CdTeSe2 in C2/m, monoclinic | LDA | calculated VBM–CBM gap 0.00 eV
BaPbBr in R-3m | GGA-PBEsol | calculated VBM–CBM gap 0.00 eV
TiPt2S6 in R-3, rhombohedral | rev-vdW-DF2 | calculated VBM–CBM gap 0.67 eV
NbVC2 in Pmmn, orthorhombic, superlattice period 4 + 4 | HISS | calculated VBM–CBM gap 0.00 eV
HfBiTe, nanosheet, double layer, interlayer rotation 180°, Te at the Bi top site | N12-SX | calculated VBM–CBM gap 0.00 eV
SnO in Pmn21 | LDA | calculated VBM–CBM gap 1.33 eV; vs observed: SnO (P4/nmm): band gap = 0.7 eV
ordered LaNiSn0.5Si0.5N in P4mm, tetragonal, superlattice period 1 + 1 | GGA-PBEsol | calculated VBM–CBM gap 0.00 eV
Mo2RuPtSi2 in Pmc21, orthorhombic, superlattice period 1 + 1 | HISS | calculated VBM–CBM gap 0.00 eV
TiNbIr2SiGe in P3m1, trigonal, superlattice period 1 + 1 | PBEsol+DMFT | calculated VBM–CBM gap 0.00 eV
ordered Ta0.5Nb0.5S2 in R3m, rhombohedral, superlattice period 1 + 1 | HISS | calculated VBM–CBM gap 0.00 eV
Ni3Si in Pm-3m, cubic | LAK | calculated VBM–CBM gap 0.00 eV; vs observed: band gap = 0 eV (metallic, no gap)
Mg2Cd2CoCu3 in P4/mmm, tetragonal, superlattice period 2 + 2 | HSEsol | calculated VBM–CBM gap 0.00 eV
TaRuSi in P-6m2, hexagonal | HSE | calculated VBM–CBM gap 0.00 eV; vs observed: TaRuSi (oI36, Ima2): band gap = 0 eV (a metal, no gap)
KCuC2 in P4/mmm, tetragonal | SOGGA11-X | calculated VBM–CBM gap 4.77 eV
Ti2Cu5Ni5 in Pmma, orthorhombic, superlattice period 2 + 2 | HSE | calculated VBM–CBM gap 0.00 eV
ordered GaTe0.25Se0.25S0.5 in P3m1, trigonal, superlattice period 2 + 2 | MN12-SX | calculated VBM–CBM gap 1.15 eV
ordered SrYAgSe0.5S0.5Te2 in Amm2, orthorhombic | MS1 | calculated VBM–CBM gap 1.26 eV
BaSrMgZnN in Pmmm, orthorhombic, superlattice period 3 + 3 | EV93 | calculated VBM–CBM gap 0.00 eV
CoPd3 in I4/mmm, tetragonal | HSE | calculated VBM–CBM gap 0.00 eV
SnZnTe2 in P63mc, hexagonal | GLLB-SC | calculated VBM–CBM gap 0.54 eV
HfTiGe in P4/mbm, tetragonal, superlattice period 1 + 1 | LDA | calculated VBM–CBM gap 0.00 eV
W2IrPt in P2/m, monoclinic, superlattice period 2 + 2 | GGA-PBEsol | calculated VBM–CBM gap 0.00 eV
YPtNiIn in P63mc, hexagonal | MN12-SX | calculated VBM–CBM gap 0.00 eV
GeS2 in I-42d, tetragonal | GW (G0W0 from r2SCAN) | calculated VBM–CBM gap 4.25 eV; vs observed: GeS2 (amorphous, glass): optical gap = 3.2 eV (approximate)